Compound  Space group  Theory  Heat of formation [eV/atom]  lab value
HoOF  F-43m  r2SCAN  -4.20  HoOF (R-3m): formation enthalpy = -1220 kJ/mol (powder, 298 K, oxide melt drop solution calorimetry)
SrSiN2  P21/c  r2SCAN  -1.39  -